* Ir5Ni (space group Amm2), at 4 GPa: PBEsol cell volume per atom 13 Å^3/atom
* AgAuCaO2 (space group C2/c): PBEsol cell volume per atom 17 Å^3/atom
* Pt3Mn4 (space group R3), 5 GPa: PBEsol (remark: not the ground state; doubtful: the cells may be in different spin or electronic states, so their differences needn't come from the stated change) cell volume per atom 13 Å^3/atom
* cubic stannous telluride: HSE06 cell volume per atom 32 Å^3/atom [expt.: volume 31.45 Å³/atom (diffraction)]
* IrC4N2H4Br2 (space group Cmmm): SCAN+rVV10 cell volume per atom 12 Å^3/atom
* ScZrTaO6 (space group P42nm), at 20 GPa: r2SCAN cell volume per atom 11 Å^3/atom
* TaNb5W4Al2 (space group I4mm): r2SCAN cell volume per atom 17 Å^3/atom
* Mg2Pb2SnSe5 (space group I4/mmm), 4 GPa: r2SCAN cell volume per atom 24 Å^3/atom
* Ni3Ga (space group I4/mmm): PET-MAD-S 1.6 (machine-learned potential) cell volume per atom 11 Å^3/atom
* BeCd4S5 (space group I-4), ε_biax = +1.5% in the (001) plane: PET-MAD-S 1.6+D3(BJ) (machine-learned potential) cell volume per atom 22 Å^3/atom
* NbWFe2Co8 (space group P-4m2), ε_biax = +2.25% in the (100) plane: CHGNet 0.3.0 (machine-learned potential) cell volume per atom 12 Å^3/atom
* FePd2Ni (space group P2/m), at 4 GPa: PET-OMat-S (machine-learned potential) cell volume per atom 13 Å^3/atom
* CrS (chromous sulfide) (space group P6_3/mmc): r2SCAN (remark: not the ground state) cell volume per atom 17 Å^3/atom [expt.: volume 14.81 Å³/atom (diffraction)]
* Si13C (space group I-4m2): PBEsol cell volume per atom 18 Å^3/atom
* InZnVF6 (space group P312), spins ferromagnetic: PBEsol cell volume per atom 16 Å^3/atom
* Nb2Fe3Co (space group P6_3/mmc), 12 GPa: GAM (remark: doubtful) cell volume per atom 13 Å^3/atom
* Hf7AlC2N2 (space group Pmm2): MACE-MPA-0 (machine-learned potential) cell volume per atom 15 Å^3/atom
* Fe7Co (space group I4/mmm): PBEsol cell volume per atom 11 Å^3/atom
* LaMn2Si2N (space group Cmmm): MACE-MPA-0 (machine-learned potential) cell volume per atom 14 Å^3/atom
* NiPtAu2Ag4 (space group Pm): EAM (force field) cell volume per atom 16 Å^3/atom
* C5H10N2O6 (space group P21), at 6 GPa: r2SCAN+D3(BJ) cell volume per atom 7 Å^3/atom [expt.: C5H10N2O6 (P21) at ambient pressure: volume 9.01 Å³/atom (80 K, diffraction)]
* SrPtCuZn (space group R3m): vdW-DF3-opt1 cell volume per atom 21 Å^3/atom
* Ge5SnS5Se (space group P3m1), at 3 GPa: r2SCAN cell volume per atom 20 Å^3/atom
* Al5B2P2As5 (space group R3m), +1% biaxial strain in the (0001) plane: MACE-MPA-0 (machine-learned potential) cell volume per atom 20 Å^3/atom